{"formula": "ordered GaP₀.₇₅As₀.₂₅", "sg": "#38", "xc": "DFT-HSE06", "calculated minimum direct band gap [eV]": 2.112}
{"formula": "Mo2SSe3", "sg": "P-3m1", "case": "-1.6% biaxial strain in the (0001) plane", "xc": "HSE06@PBE", "calculated minimum direct band gap [eV]": 2.128}
{"formula": "calcite CaCO3", "sg": "R-3c", "case": "at 4 GPa", "xc": "PBE0@PBE", "calculated minimum direct band gap [eV]": 8.185}
{"formula": "NaBiTi2O6", "sg": "P4mm", "xc": "optB88-vdW", "calculated minimum direct band gap [eV]": 2.437, "lab value": "Bi0.5Na0.5TiO3 (rhombohedral perovskite, R3c): band gap = 3.3 eV"}
{"formula": "2H delafossite InCuO₂", "case": "+1.6% biaxial strain in the (11-20) plane", "xc": "DFT (LDA)", "remark": "doubtful: the gap is so narrow that the bands may be crossed or inverted", "calculated minimum direct band gap [eV]": 0.532}
{"formula": "Ga₆Te₃Se₂S", "case": "2D sheet, +6% uniaxial strain along a shortest lattice vector", "xc": "DFT-PBE", "calculated minimum direct band gap [eV]": 0.865}
{"formula": "Cd₄SbB₃O₁₀", "sg": "#8", "case": "-3% biaxial strain in the (010) plane", "xc": "DFT (LDA)", "calculated minimum direct band gap [eV]": 2.655}
{"formula": "O2-CoLiO₂", "xc": "DFT-HSE06", "calculated minimum direct band gap [eV]": 4.268}